DFT results

monoclinic zirconia by AM05 => computed band gap 3.6 eV [experiment: band gap = 5.83 eV (monoclinic, direct)]
HfTaSi2O8 (space group C2/m, No. 12), -1.5% (100) biaxial strain by r2SCAN+D3(BJ) => longest Ta bond length in the first coordination shell 2.038 Å, εzz (z normal to the (100) plane) 1.696 %
BiSb3Se3Te3, freestanding sheet, ε_biax = +1.2% in plane by HSE06@PBE => computed band gap 0.9 eV
wurtzite MgS (space group P63mc) by DFT (PBE) => volume per atom 23 Å³ per atom [experiment: MgS (Fm-3m): volume = 17.61 Å³/atom (diffraction)]
Li2BaTa2O7 (space group I4/mmm), +1.5% uniaxial strain along [110] by r2SCAN meta-GGA => electron effective mass 0.45 m0
ScGaAl2N4 (space group P3m1, No. 156) by SevenNet-0 (machine-learned potential) => volume per atom 12 Å³ per atom
BaB2ZrO6 (space group R-3, No. 148), +2% (0001) biaxial strain by HSEsol => computed lowest direct band-gap energy E_dir 5.695 eV
Nb2CuCo (space group P4/mmm, No. 123), -3% [110] uniaxial strain by DFT (PBE) => lattice parameter a 2.756 Å, c-axis length 7.713 Å, ρ 8.752 g cm⁻³, mean nearest-neighbor separation 2.659 Å, shortest Co nearest-neighbour distance 2.627 Å, longest Co bond length in the first coordination shell 2.756 Å